breithauptite (NiSb), biaxially strained by +1.5% in the (0001) plane; DFT (PBEsol); near-Fermi-level density of states (DOS, window half-width ≈ 0.2 eV) 0.627 states/eV per atom; average v_F 5.809 10⁵ m/s
GeTiO3 (R-3); DFT (PBEsol); frequency of the lowest Γ-point optical mode (negative values denote imaginary frequencies) 100.8 cm^-1
D022 VNi3; MACE-MPA-0 (machine-learned potential); volume per atom 11.3 Å3/atom [experimental value: volume 11.14 Å³/atom (diffraction)]
L12 ScIn3; DFT (PBE); G_VRH 21.57 GPa; VRH Young's modulus 57.35 GPa; elastic tensor component C11 86.46 GPa; elastic tensor component C12 40.67 GPa; elastic tensor component C44 20.73 GPa; Voigt-Reuss-Hill Poisson ratio ν_VRH 0.329
Mg3In2O5F2 (I4/mmm); DFT (PBEsol); theoretical E_g (direct) 1.380 eV
tantalum vanadium oxide TaVO5 (#31); MACE-MPA-0 (machine-learned potential); volume per atom 13.4 Å3/atom [experimental value: TaVO5 (Pnma): volume 16.19 Å³/atom (diffraction)]
tantalum vanadium nitride TaVN2 (#156); DFT (PBE); volume per atom 11.9 Å3/atom
nickel tin oxide Ni4SnO8 (#166); PBE+U; a-axis length 5.809 Å; cell length c 15.07 Å